DFT results

- monoclinic Na2CO3, +3% biaxial strain parallel to (010): HSE06@PBE calculated smallest direct gap 5.437 eV
- B32 LiCd: LDA energy of formation -0.29 eV/atom
- ZnMnO2 (space group P4mm): rev-vdW-DF2 density of states within about 0.2 eV of the Fermi level 0.252 states/eV per atom, mean Fermi velocity 4.655 10⁵ m/s, spin polarisation near the Fermi level 16.29 %, largest spin moment on one atom 3.480 μB
- ScGaO3 (space group P6_3/mmc, no. 194), +2% biaxial strain parallel to (0001): PET-OMat-S (machine-learned potential) energy relative to the unstrained cell 7.340 meV/atom, mean in-plane stress, positive in tension 4.933 GPa
- Hf (space group Fm-3m): PBEsol elastic constant C44 66.37 GPa, Drude plasma energy (mean over directions) 6.653 eV, resistivity times mean free path, ρλ (mean over directions) 5.867 10⁻¹⁶ Ω m², Poisson's ratio (Hill average) 0.311, longitudinal speed of sound in a polycrystal 3.539 km/s, transverse speed of sound in a polycrystal 1.855 km/s; vs experimental value: Hf (P63/mmc): longitudinal speed of sound = 3840 m/s, or 3.84 km/s (polycrystal); Hf (hcp, P63/mmc): Poisson's ratio = 0.289, transverse speed of sound = 2000 m/s
- high-temperature clinoenstatite (MgSiO3) (space group C2/c), on the lattice of MgGeO3: HSE06@PBE calculated band gap 5.72 eV; vs experimental value: unstrained MgSiO3 (enstatite, Pbca): band gap = 8.8 eV (300 K, normal-incidence specular reflectance)
- AgSbSe2 (space group P4/mmm, no. 123): r²SCAN+D4 volume 23.2 Å³/atom
- TaWS3Se, sheet, +2% uniaxial strain in its plane, at right angles to a shortest lattice vector, other dimensions held: PBEsol (remark: doubtful) work function 5.69 eV
- AgPO3 (space group R3m): SevenNet-l3i5 (machine-learned potential) energy of formation -1.25 eV/atom
- Ga2AlP2Sb (space group P3m1, no. 156): PBE energy of formation -0.33 eV/atom
- C (space group R-3m, no. 166), -2% biaxial strain parallel to (0001): rev-vdW-DF2 volume 8.6 Å³/atom; vs experimental value: unstrained C (Fd-3m): volume = 5.67 Å³/atom (diffraction)
- NaHF2 (space group R-3m, no. 166), uniaxially strained by -3.6% along [0001], zero transverse strain: r2SCAN calculated smallest direct gap 8.008 eV
- PbAl2O4 (space group Cc), on the lattice of PbGa2O4: PBEsol mean electron mass 0.91 m_e
- PrLaNi5Ga (space group Cmcm, no. 63): PBE energy of formation -0.29 eV/atom
- SnGeTi2O8 (space group P3, no. 143), 6 GPa: LDA calculated smallest direct gap 3.565 eV
- MgZnSn2O6 (space group R3, no. 146): PBE (remark: doubtful: it includes the strain energy of another functional's geometry) energy of formation -1.78 eV/atom
- TiV2NbO8 (space group Pmmm, no. 47): RPBE density of states within about 0.4 eV of the Fermi level 0.478 states/eV per atom, spin polarisation near the Fermi level 81.83 %, largest spin moment on one atom 1.094 μB
- Ge3C (space group P3m1, no. 156), +1.2% biaxial strain parallel to (10-10): PET-OMAD-S (machine-learned potential) volume 17.1 Å³/atom
- Mg2MnAs2O8 (space group P2_1/c, no. 14): PBE+U volume 14.4 Å³/atom
- Fe4PtNi3 (space group Cmmm), -1% uniaxial strain along [010]: PBE lattice constant a 5.149 Å, lattice constant b 7.234 Å, lattice constant c 5.158 Å, density 10.28 g/cm³, mean distance to the nearest neighbour 2.524 Å, shortest distance from Pt to its first shell of neighbours 2.575 Å
- zircon ThGeO4, under uniaxial strain of -1% in the [100] direction: r2SCAN energy relative to the unstrained cell 1.160 meV/atom, uniaxial stress, positive in tension -2.603 GPa
- AuInSbCl (space group Pmn2_1, no. 31): PBE+D3(BJ) energy of formation -0.21 eV/atom
- InAlO3 (space group R-3c): PBEsol energy of formation -2.33 eV/atom
- Ge2SnN4 (space group Pm, no. 6): PET-OMat-S (machine-learned potential) lowest optical phonon at the zone centre (negative if imaginary) -68.05 cm⁻¹